Computed values

compound	space group	case	experiment	theory	remark	result
trigonal SnWS3Se	P3m1	+2% biaxial strain in the (0001) plane	-	r2SCAN+D3(BJ)	-	energy relative to the unstrained cell 11.71 meV/atom; mean in-plane stress, positive in tension 4.489 GPa
tetragonal Mn2PtPd	P4/mmm	-	-	PET-OMat-S (machine-learned potential)	not the ground state	formation energy -0.29 eV/atom
cubic IrCoAl2	Fm-3m	-	-	DFT (PBE)	-	density of states within about 0.2 eV of the Fermi level 0.416 states/eV per atom; mean Fermi velocity 3.381 10⁵ m/s; shear modulus (Hill average) 92.20 GPa; Young's modulus (Hill average) 240.2 GPa; elastic constant C11 282.3 GPa; elastic constant C12 162.9 GPa
AuTe2I	Pmma	-	a = 12.579, b = 4.056, c = 4.741 Å (diffraction, on the paper's own axes)	r2SCAN meta-GGA	-	lattice constant a 12.99 Å; lattice constant b 4.094 Å; lattice constant c 4.809 Å; density 7.521 g/cm³; mean distance to the nearest neighbour 2.892 Å; shortest distance from I to its first shell of neighbours 3.428 Å